First-principles data

formula	space group	theory	atomic volume [Å³ per atom]	measured
chalcopyrite silver gallium diselenide	-	r2SCAN+rVV10	24.5	volume = 24.26 Å³/atom (diffraction)
calcium ferrite-type MgAl2O4	Pnma	DFT (r2SCAN)	8.6	MgAl2O4 (Fd-3m): volume = 9.87 Å³/atom (diffraction)
trisodium arsenide	#194	DFT (r2SCAN)	24.7	volume = 25.17 Å³/atom (diffraction)
AgSi2BO6	#15	DFT (r2SCAN)	11.7	-
AuF4	#43	DFT (r2SCAN)	13.9	-
cubic K2LiAlF6	-	DFT (r2SCAN)	11.9	volume = 12.06 Å³/atom (diffraction)
BiAl2Se4	#126	r2SCAN+rVV10	27.0	-
CuIn2PSe2	I-4m2	r2SCAN+rVV10	24.6	-